Computed values

When SnGeO4 [Cmmm] is calculated with HSE06@PBE, the calculated direct band gap is 2.776 eV.
When Zn$_{3}$SSe$_{2}$ [#119] is calculated with Stillinger-Weber (force field) (remark: without LO-TO splitting), the highest optical phonon frequency at Γ is 437 cm⁻¹.
We ran PET-MAD-S 1.6 (machine-learned potential) on VBiO$_{4}$ [#65] and found that its volume is 13 Å3/atom. When VBiO4 (Pbcn) is measured, the volume is 13.51 Å³/atom (diffraction).
When HfI4 [P2/c] is calculated with PBE+D3(BJ), the volume is 40 Å3/atom. As measured, HfI4 (C2/c) has a volume of 40.23 Å³/atom (diffraction).
When PtCsRbI$_{6}$ [#216] is calculated with PET-OMat-S (machine-learned potential), the formation energy from the elements is -0.9 eV atom⁻¹.
When rock-salt BiSc (+1% uniaxial deformation along [111]) is calculated with PET-MAD-S 1.6 (machine-learned potential), the elastic strain energy is 0.177 meV atom⁻¹ and the uniaxial normal stress (compression negative) is 0.287 GPa.
When TaZrCl$_{6}$ [#225] is calculated with DFT-PBEsol, the volume is 29 Å3/atom.
We ran DFT-PBE on Ga$_{2}$InScO$_{6}$ [#146] (-3.6% [1$\bar{1}$00] uniaxial strain, lateral dimensions fixed) and found that its effective mass of electrons is 0.32 m₀.
When Ca2LuVO6 [No. 14] is calculated with DFT (r2SCAN), the largest atomic spin magnetic moment is 0.000 μ_B.
When Pd$_{2}$PtCoSi$_{4}$ [#6] is calculated with WC (remark: doubtful: it includes the strain energy of another functional's geometry), the formation energy from the elements is -0.6 eV atom⁻¹.
We ran DFT-PBEsol on NbTa$_{2}$N$_{3}$ [#189] (under 4 GPa pressure) and found that its lattice constant a is 5.161 Å, its c-axis length is 2.880 Å, its ρ is 12.42 g/cm^3, its average nearest-neighbour interatomic distance is 2.074 Å, its smallest first-neighbour distance of tantalum is 2.141 Å and its longest Ta–X distance (X = first-shell neighbor) is 2.141 Å.
When Ti$_{3}$CN$_{2}$ [#12] is calculated with DFT-PBEsol, the volume is 9 Å3/atom.
When t-HfO$_{2}$ ((001)-plane biaxial strain: +1.5%) is calculated with GW (G0W0@LDA), the calculated band gap E$_{g}$ is 6.3 eV. Measurements on unstrained HfO2 (phase not stated) find a band gap of 5.6 eV.
We ran r²SCAN+D3(BJ) on tetradymite-type Sb$_{2}$SeTe$_{2}$ ((0001)-plane biaxial strain: +2.25%) and found that its elastic strain energy is 7.668 meV atom⁻¹ and its average in-plane stress (σ$_{xx}$ + σ$_{yy}$)/2 (tensile > 0) is 1.776 GPa.
When Ni$_{2}$PtCo [#99] is calculated with rSCAN, the total magnetic moment per atom is 0.9 μB/atom.
When ordered InGa$_{0.5}$Al$_{0.5}$O$_{3}$ [#8] ((001)-plane biaxial strain: +3%) is calculated with SevenNet-0 (machine-learned potential), the elastic strain energy is 13.01 meV atom⁻¹ and the average in-plane stress (σ$_{xx}$ + σ$_{yy}$)/2 (tensile > 0) is 5.877 GPa.
We ran vdW-DF2 on a sheet of ordered Hf$_{0.5}$Zr$_{0.5}$SnSe$_{4}$ (-2.4% in-plane uniaxial strain perpendicular to the shortest lattice vector) and found that its work function Φ is 6.1 eV.
We ran DFT-PBEsol on Sr$_{2}$OI$_{2}$ [#65] and found that its effective mass of electrons is 0.65 m₀.
When Sc$_{2}$GeSiO$_{7}$ [#8] (+1.5% shear, axes [010] and [001]) is calculated with DFT-PBE, the effective mass of electrons is 2.38 m₀.
We ran DFT (LDA) on MoPt [P-6m2] and found that its DOS near E$_{F}$ (about ±0.2 eV) is 0.752 states/eV per atom and its avg. Fermi velocity v$_{F}$ is 5.716 10⁵ m/s.
We ran DFT (r2SCAN) on alpha-cristobalite SiO$_{2}$ (remark: doubtful: it includes the strain energy of another functional's geometry) and found that its structural energy difference relative to the P1 form is -45.24 meV atom⁻¹.
We ran DFT-PBEsol on B2 NiSi and found that its DOS near E$_{F}$ (about ±0.2 eV) is 0.329 states/eV per atom and its avg. Fermi velocity v$_{F}$ is 6.726 10⁵ m/s.
When K3Mo2Cl9 [P63/mmc] (+2.4% biaxial strain in the (0001) plane) is calculated with DFT-PBE, the lattice constant a is 7.345 Å, the c-axis length is 17.47 Å, the ρ is 2.557 g/cm^3, the average nearest-neighbour interatomic distance is 2.638 Å, the smallest first-neighbour distance of potassium is 3.308 Å and the longest K–X distance (X = first-shell neighbor) is 4.016 Å.
We ran PET-MAD-S 1.6+D3(BJ) (machine-learned potential) on CaSe$_{2}$ [#139] (+1% uniaxial deformation along [001]) and found that its volume is 26 Å3/atom.
When CrZnCdO$_{4}$ [#95] is calculated with PBE+U, the lattice constant a is 6.281 Å and the c-axis length is 8.489 Å.
When Sc$_{2}$BiTiO$_{6}$ [#155] (under 2 GPa pressure) is calculated with DFT-PBE, the calculated band gap E$_{g}$ is 0.0 eV.
We ran PET-OMat-S (machine-learned potential) on CoNiB [#69] and found that its formation energy from the elements is -0.3 eV atom⁻¹.
When beta-Ge3N4 [P63/m] is calculated with HSE06@PBE, the calculated band gap E$_{g}$ is 3.9 eV.
We ran DFT-PBEsol on Zr3Si3N8 [R3] and found that its effective mass of electrons is 1.05 m₀.
When LiCo4PBi2 [P4/mmm] is calculated with DFT-PBEsol, the volume is 19 Å3/atom.
When FeLaSi [#129] is calculated with DFT (r2SCAN), the lowest ω$_{opt}$(Γ) (< 0 if imaginary) is 95.04 cm⁻¹.
When Sr2ZrTiO6 [Pmm2] is calculated with DFT (LDA), the volume is 13 Å3/atom.